First-principles data

rhombohedral HoRbS<sub>2</sub> [R-3m, #166] | PBEsol (remark: not the ground state) | volume 26 Å3/atom [measured: volume = 26.87 Å³/atom (293 K, diffraction)]
monoclinic Sc<sub>3</sub>Y<sub>3</sub>AsS<sub>5</sub> [Cm, #8] | r2SCAN+SOC | volume 20 Å3/atom
hexagonal AlAgZr [P-62m, #189] | r²SCAN | volume 19 Å3/atom
orthorhombic Pb<sub>2</sub>GeO<sub>4</sub> [Fddd, #70] | r²SCAN | volume 16 Å3/atom
tetragonal AlMgCo<sub>2</sub> [I4/mmm, #139] | r²SCAN | volume 12 Å3/atom
tetragonal GaCoRuV [P4mm, #99] | PBEsol | volume 12 Å3/atom
AlGaS2Te [Cm] | PET-OMat-S (machine-learned potential) | volume 26 Å3/atom
Ti3Nb3Ge2Si [P-62m] | r²SCAN | volume 16 Å3/atom